Computed values

PET-OMat-S (machine-learned potential) gives TaNbSe8 (P422) an atomic volume of 23 Å³/atom.
LDA predicts that rutile SnO2 (P42/mnm) has an atomic volume of 12 Å³/atom. Experiment gives SnO2 (P42/mnm) a volume of 11.91 Å³/atom (diffraction).
PBEsol gives LaAu2 (No. 191) an atomic volume of 23 Å³/atom.
PET-MAD-S 1.6 (machine-learned potential) gives Li3Al2 (No. 166) an atomic volume of 16 Å³/atom.
PBEsol predicts that KBiHf2O6 (No. 38) (at 5 gigapascals) has an atomic volume of 13 Å³/atom.
vdW-DF-C09 gives LiMo3Te6 (No. 164) an atomic volume of 24 Å³/atom.
vdW-DF-cx predicts that TiO2 (No. 137) has an atomic volume of 10 Å³/atom. Experiment gives TiO2 (P42/mnm) a volume of 10.38 Å³/atom (diffraction).
PBEsol gives InAl2BP4 (P3m1) an atomic volume of 19 Å³/atom.
PBEsol gives CsCu2Cl3 (Cmcm) (+0.8% biaxial strain in the (001) plane) an atomic volume of 26 Å³/atom. Measurements on unstrained CsCu2Cl3 (Cmcm) find a volume of 26.35 Å³/atom (diffraction).
PBEsol predicts that Sc2InAl2N5 (No. 12) (-0.5% isotropic strain within the (010) plane) has an atomic volume of 10 Å³/atom.
optB88-vdW predicts that NbO2 (No. 160) (at 8 gigapascals) has an atomic volume of 11 Å³/atom. Experiment gives NbO2 (I41/a) at ambient pressure a volume of 11.69 Å³/atom (diffraction).
PET-MAD-S 1.6 (machine-learned potential) gives zinc-blende GaBi (F-43m) an atomic volume of 32 Å³/atom.